Within HSEsol, LaBaTeS [C2/m, #12] is found to have a D(E) averaged from about 0.4 eV below to about 0.4 eV above EF of 0.363 states/eV per atom and a max. Γ phonon freq. (computed cell) of 213.8 cm-1.

Within DFT-PBEsol, Al2Sc5N7 [R-3m, #166] is found to have a C33 of 477.0 GPa, a C44 of 148.2 GPa, a Poisson's ratio (Voigt–Reuss–Hill average) of 0.214, an aggregate compressional wave velocity VP of 10.01 km/s, an isotropic aggregate VS of 6.038 km/s and a Debye temperature from elastic constants of 912.4 K.

Within HISS, Ni2ZrSi2 [Fmmm, #69] is found to have a D(E) averaged from about 0.4 eV below to about 0.4 eV above EF of 0.340 states/eV per atom.

CdCa2Si [Fm-3m, #225] was studied in PET-OMAD-S (machine-learned potential), where its atomic volume equals 24.2 Å³ per atom.

Within MS0, TaNbAu2 [P4/mmm] is found to have a calculated energy band gap of 0.00 eV.

strontium disilicide (SrSi2) [P63mc, #186] was studied in SOGGA, where its ΔHf equals -0.39 eV per atom. In experiments on SrSi2 (I41/amd), the formation enthalpy is -120.9 kJ/mol (298 K, Knudsen effusion mass spectrometry and weight loss).

Within HISS, Pb5SnTe6 [C2/m] (+0.75% biaxial strain in the (100) plane) is found to have a calculated energy band gap of 0.98 eV.

PtCu2Ti [P4mm, #99] was studied in DFT-HSE06, where its calculated energy band gap equals 0.00 eV.